DFT results

* L12 Cu₃Pd [#221], point defect Co(Pd), 1 of 8 replaced: HSEsol density of states within about 0.4 eV of the Fermi energy 0.223 states/eV per atom, spin polarization P close to the Fermi level -3.35 %, maximum site-projected spin moment 1.991 μB
* B19′ PdTi: MACE-MPA-0 (machine-learned potential) (remark: doubtful) cell volume per atom 15.6 Å^3/atom [measured: PdTi (Pm-3m): volume 16.08 Å³/atom (diffraction)]
* Sc3Cu4Si2 [P-62m], (10-10) surface, 11.0 Å film: HSE06 hybrid DFT calculated band-gap energy 0.00 eV
* Cu₂HgSe₂SnTe₂ [#42]: MACE-MPA-0 (machine-learned potential) cell volume per atom 28.4 Å^3/atom
* NiPd₃ [#123], neutral point defect Ni(Pd) (next to 4 Ni and 8 Pd), 32-atom supercell, Pd-rich conditions: GGA-PBEsol defect formation enthalpy ΔH_f 0.15 eV
* ζ′-Au₅Sn, point defect Pb(Au) (next to 9 Au and 3 Sn), 1 of 20 replaced: SG4 (remark: doubtful) density of states within about 0.4 eV of the Fermi energy 0.292 states/eV per atom
* Pd2CuIn [P3m1], Li substituting for Pd (next to 3 In and 9 Pd), 25% Li: r²SCAN+SOC density of states within about 0.4 eV of the Fermi energy 0.435 states/eV per atom
* BS₂ [#14], point defect Ge(B) (site 2 of 2), 1 of 8 replaced: rVV10 (remark: doubtful) energy of substitution 1.58 eV
* pyrite-type SnO2 [Pa-3], Ge substituting for Sn, 1 in 16: B3LYP calculated widest DOS gap near the Fermi level E_F 2.533 eV, calculated electronic gap between occupied and empty levels 2.533 eV [measured: undoped SnO2 (P42/mnm): band gap 3.5 eV (approximate)]
* Sb₂SiTe₄ [#166]: optPBE-vdW (remark: without LO-TO splitting) maximum zone-center phonon frequency (no LO-TO splitting) 213 cm-1
* InSe₃Sn [#2], neutral point defect V(Se) (next to 2 In and 1 Sn), 30-atom cell, chemical potentials of the pure elements: PET-OMat-S (machine-learned potential) defect formation enthalpy ΔH_f 0.98 eV
* MgCd7SSe7 [P3m1], neutral S-on-Se antisite (site 6 of 7), 48-atom cell: r²SCAN+rVV10 calculated widest DOS gap near the Fermi level E_F 1.204 eV, calculated electronic gap between occupied and empty levels 1.204 eV